- NbLaCaSrO6 [Pc, No. 7]: DFT (r2SCAN) mean atomic volume 14.1 Å3/atom
- CuRhLa [Pnma, No. 62]: revTPSS mean atomic volume 19.0 Å3/atom
- MnLi2NaO4 [Pmn2_1, No. 31]: r²SCAN+U mean atomic volume 11.3 Å3/atom
- MgAg5Hg2 [Pbam]: DFT (r2SCAN) mean atomic volume 18.4 Å3/atom
- GdNa3I2Br4 [C2, No. 5]: DFT (r2SCAN) mean atomic volume 34.6 Å3/atom
- ordered Hf0.5Ti1.5N [Amm2, No. 38]: DFT (PBEsol) mean atomic volume 12.8 Å3/atom
- NiPrSb2 [P4/nmm, No. 129]: DFT (r2SCAN) mean atomic volume 24.0 Å3/atom
- CoRa4O6 [R-3c, No. 167]: DFT (r2SCAN) mean atomic volume 18.2 Å3/atom
- Pb2CdI6 [P-31m]: r²SCAN+rVV10 mean atomic volume 40.6 Å3/atom
- Fe15WP64 [P1, No. 1]: r²SCANh mean atomic volume 14.2 Å3/atom
- perovskite LuGaO3 [Pnma]: hybrid DFT (HSE06) mean atomic volume 10.7 Å3/atom
- ZnCu3Li2 [R-3m, No. 166]: DFT (r2SCAN) mean atomic volume 13.8 Å3/atom
- Cu2MgY2 [P4/mbm, No. 127]: DFT (r2SCAN) mean atomic volume 21.6 Å3/atom; vs observed: volume = 21.76 Å³/atom (diffraction)
- Hf4Zn4LiN8 [P3m1, No. 156], no spin: DFT (r2SCAN) mean atomic volume 11.6 Å3/atom
- MoYO3 [Pnma, No. 62]: r²SCAN+U mean atomic volume 12.4 Å3/atom
- Tl2TiO3 [Pnma]: r²SCAN+rVV10 mean atomic volume 18.6 Å3/atom
- LiBiGe3Te5 [Cm]: DFT (r2SCAN) mean atomic volume 28.9 Å3/atom
- InTh2 [I4/mcm, No. 140]: r²SCAN+rVV10 mean atomic volume 30.4 Å3/atom
- Ag7Cd6 [R-3m]: r²SCAN+rVV10 mean atomic volume 19.1 Å3/atom
- C12F12 [P6_3/m, No. 176]: r²SCAN+rVV10 mean atomic volume 11.6 Å3/atom; vs observed: C12F12 (I41/a): volume = 12.62 Å³/atom (125 K, diffraction)
- AlZr4C3 [P6_3/mmc, No. 194]: revTPSS mean atomic volume 15.1 Å3/atom
- Co3FeYB [P6/mmm, No. 191]: DFT (r2SCAN) mean atomic volume 12.6 Å3/atom
- rock-salt ScN [Fm-3m]: r²SCAN+rVV10 mean atomic volume 11.3 Å3/atom; vs observed: volume = 10.94 Å³/atom (diffraction)
- GaHf5Sb3 [P6_3/mcm, No. 193]: DFT (r2SCAN) mean atomic volume 20.4 Å3/atom
- IrMgB [Pnma, No. 62]: r²SCAN+rVV10 mean atomic volume 12.4 Å3/atom
- Ga3MgCa [I-4m2, No. 119], no spin: r²SCAN+rVV10 mean atomic volume 20.4 Å3/atom
- Sc3VO6 [R-3]: r²SCAN+rVV10 mean atomic volume 11.4 Å3/atom
- inverse trirutile WCr2O6: r²SCAN+U mean atomic volume 10.4 Å3/atom; vs observed: volume = 10.28 Å³/atom (diffraction)
- zirconium monobromide [R-3m, No. 166], no spin: DFT (r2SCAN) mean atomic volume 26.1 Å3/atom; vs observed: ZrBr (R-3m): volume = 24.86 Å³/atom (diffraction)
- benitoite (TiBaSi3O9), no spin: r²SCAN+U mean atomic volume 13.4 Å3/atom; vs observed: TiBaSi3O9 (P-6c2): volume = 13.31 Å³/atom (diffraction)
- Ta3Te2 [I4/mmm, No. 139]: r²SCAN+rVV10 mean atomic volume 22.3 Å3/atom
- CuTh2 [I4/mcm, No. 140]: DFT (PBEsol) mean atomic volume 24.3 Å3/atom; vs observed: volume = 26.00 Å³/atom (diffraction)